DFT results

With r2SCAN, we obtain for LaRu4Bi12 [Im-3] a total magnetic moment per atom of 0.00 μB per atom.

Calculations on antimony arsenide (SbAs) [P213] with r2SCAN yield an average volume per atom of 29.4 Å3/atom. Experimentally, SbAs (R-3m) has a volume of 25.35 Å³/atom (diffraction).

Calculations on tungsten trioxide (WO3) [C2/m] with r2SCAN+U yield a density ρ of 6.99 g/cc. In the lab, WO3 (P21/c) shows a density of 7.13 g/cm³.

Calculations on KPtAs [P213] with r2SCAN yield a phonon-limited resistivity at 300 K along the most conductive direction (r2SCAN) of 45.39 μΩ-cm, a ρ_max/ρ_min over crystal directions in r2SCAN of 1, an electrical resistivity due to phonon scattering at 77 K, calculated with Ziman's formula and the r2SCAN functional of 8.33 μΩ-cm, a temperature coefficient of resistivity (TCR) due to electron-phonon scattering at 300 K, calculated with r2SCAN of 0.35 % per K, a Drude momentum relaxation time at T = 300 K calculated with r²SCAN of 16.5 fs and a r2SCAN plasma frequency of 2.55 eV.

Calculations on potassium hydrosulfide (KHS) [P21/m] with r2SCAN+rVV10 yield a total magnetic moment per atom of 0.00 μB per atom.

Calculations on Mo7Mn [Im-3m] with r2SCAN yield an average volume per atom of 15.3 Å3/atom.

Calculations on PdIBr [Pmn21] with a calculation of effective masses (r2SCAN on HSE06+D3's structure, without spin-orbit coupling) yield a minimum eigenvalue of the hole effective-mass tensor of 0.82 m_e, a hole effective mass in the heaviest direction of 3.21 m_e, an energy separation between the highest and second-highest valence bands at the VBM k-point of 0.75 eV, a smallest vertical gap to the next band up among states near the conduction band edge of 0.00 eV, a minimum VB1–VB2 splitting over states near the VBM of 0.00 eV and a r2SCAN max(me*, mh*) over all directions of 6.58 m_e.

Calculations on Si2(CN2)N2 [Aea2] with r2SCAN yield a total magnetic moment per atom of 0.00 μB per atom.

With r2SCAN+rVV10, we obtain for cesium strontium iodide (CsSrI3) [Cmcm] a total magnetic moment per atom of 0.00 μB per atom.

Calculations on CaGaAlS4 [I-4] with r2SCAN yield an ε(0) of 9.6.

With r2SCAN+rVV10, we obtain for ScIrSn [Pnma] a density ρ of 10.24 g/cc, an energy relative to competing phases of 81 meV atom⁻¹, a cohesive energy Ec of 5.89 eV/atom and a Fermi-level density of states of 0.18 per eV per atom.

With HSE06, we obtain for SrAcO2I [Cmcm] a calculated E_gap of 4.36 eV.

Calculations on PtCdIn [F-43m] with r2SCAN yield a hyperbolic bandwidth of 0.00 eV, a CIELAB chroma C*ab of 22, a lightness in CIE L*a*b* colour space of 90, an a* (+ red, − green) of -3, a CIELAB yellow-blue coordinate b* of 21 and a minimum ħω_p over polarizations of 7.74 eV.

With r2SCAN, we obtain for NiGa5 [I4/mcm] a total magnetic moment per atom of 0.00 μB per atom.

With r2SCAN, we obtain for EuTiN2 [R-3m] a total magnetic moment per atom of 0.00 μB per atom.

With r2SCAN, we obtain for K3InBiAs [Pmc21] an average volume per atom of 33.5 Å3/atom.

Calculations on potassium hexafluoroaurate (KAuF6) [R-3] with r2SCAN yield a density ρ of 4.94 g/cc and an energy relative to competing phases of -108 meV atom⁻¹.

Calculations on Li3TmZn5 [P-3m1] with r2SCAN yield an average volume per atom of 15.8 Å3/atom.

Calculations on lithium antimonate (LiSbO3) [R3c] with r2SCAN yield a density ρ of 5.74 g/cc, an energy relative to competing phases of 20 meV atom⁻¹ and a cohesive energy Ec of 4.36 eV/atom.

With r2SCAN, we obtain for KAuSe2 [P4/mbm] an optical dielectric constant of 7.45.

Calculations on HfIrGe [Pnma] with r2SCAN yield a total magnetic moment per atom of 0.00 μB per atom.

Calculations on Tl2Te3Br [Cmcm] with r2SCAN+rVV10, from the optical spectrum yield a free-carrier plasma energy of 6.31 eV.

Calculations on RbSbS2 [C2/c] with HSE06 yield a calculated E_gap of 2.50 eV.

Calculations on calcium plumbate (Ca2PbO4) [Pbam] with HSE06 yield an average volume per atom of 13.8 Å3/atom. In experiments on Ca2PbO4 (Pbam), the volume is 13.73 Å³/atom (diffraction).